First-principles data

r²SCAN predicts that Mg2MnH7 [P42nm] has a cell volume per atom of 7 Å^3/atom.

r²SCAN+rVV10 predicts that zirconium(I) bromide (ZrBr) [P4/nmm] has a cell volume per atom of 24 Å^3/atom. In experiments on ZrBr (R-3m), the volume is 24.86 Å³/atom (diffraction).

r²SCAN+rVV10 predicts that NaSnC6 [P-1] has a cell volume per atom of 14 Å^3/atom.

r²SCAN+U gives LiNiVF7 [C2] a cell volume per atom of 11 Å^3/atom.

r²SCAN predicts that Rb2Pb(CO3)2 [R-3m] has a cell volume per atom of 16 Å^3/atom.

r²SCAN+rVV10 gives AgHgAsS3 [Cc] a cell volume per atom of 22 Å^3/atom. As measured, AgHgAsS3 (Cc) has a volume of 21.86 Å³/atom (diffraction).

r²SCAN+rVV10 predicts that Tl3AuTeO5 [P-1] has a cell volume per atom of 17 Å^3/atom.

HSEsol gives NaBaAs [P6_3/mmc] a cell volume per atom of 29 Å^3/atom.

r²SCAN+rVV10 gives potassium hexafluorotantalate(V) (KTaF6) [P4_2/mcm] a cell volume per atom of 16 Å^3/atom.

r²SCAN+rVV10 gives La3I5 [C2/m] a cell volume per atom of 38 Å^3/atom.

r²SCAN gives Li3ZnScS4 [Pm] a cell volume per atom of 18 Å^3/atom.

r²SCAN+rVV10 gives NbTeSCl2 [Cm] a cell volume per atom of 24 Å^3/atom.

r²SCAN gives HfNi2CuBe2 [Cmmm] a cell volume per atom of 11 Å^3/atom.

r²SCAN gives KBaTa2S6 [P-3] a cell volume per atom of 24 Å^3/atom.

GGA-PBE predicts that CsFe2Ni4Se2 [P4/mmm] has a cell volume per atom of 17 Å^3/atom.

r²SCAN predicts that BiThOF5 [P2_1/m] has a cell volume per atom of 16 Å^3/atom.